Calculations on ordered CaSiS₁.₅Te₁.₅ (C2/m) with DFT (LDA) yield a formation energy per atom of -0.85 eV per atom.
Calculations on NiCo₃GeSi₃ (R3) with DFT (PBEsol) yield a formation energy per atom of -0.57 eV per atom.
With DFT (PBE), we obtain for NiPd₂RuSi₄ (Pm) a formation energy per atom of -0.53 eV per atom.
Calculations on ordered Sn₀.₄Ge₀.₆Te (C2/m) with DFT (r2SCAN) (remark: doubtful: it includes the strain energy of another functional's geometry) yield a formation energy per atom of -0.09 eV per atom.
With SCAN, we obtain for SnPdTh (F4̄3m) a formation energy per atom of -1.03 eV per atom.
As measured, Ga2La (P6/mmm) has a formation enthalpy of -207 kJ/mol (298.15 K, liquid gallium solution calorimetry). Calculations on Ga₂La (P6/mmm) with revPBE yield a formation energy per atom of -0.69 eV per atom.
With DFT (PBE), we obtain for ordered LuGa₀.₅Al₀.₅O₃ (R3) a formation energy per atom of -2.89 eV per atom.
Calculations on Al₂TiLaO₆ (R32) with DFT (PBE) yield a formation energy per atom of -2.90 eV per atom.
Calculations on CsKPdBr4 (Pmmm) with DFT (LDA) yield a formation energy per atom of -1.52 eV per atom.
With PET-OMat-S (machine-learned potential), we obtain for Al₄ScBN₆ (P3m1) a formation energy per atom of -1.22 eV per atom.
Calculations on Cd₂Cu₂N (P4/mmm) with DFT (PBEsol) (remark: doubtful: it relaxed to a cell whose proportions differ from the given one's by over 8%) yield a formation energy per atom of 0.30 eV per atom.
In experiments on SnO (romarchite, P4/nmm), the formation enthalpy is -285.8 kJ/mol. Calculations on SnO (F4̄3m) with DFT (r2SCAN) (remark: doubtful: it includes the strain energy of another functional's geometry) yield a formation energy per atom of -0.80 eV per atom.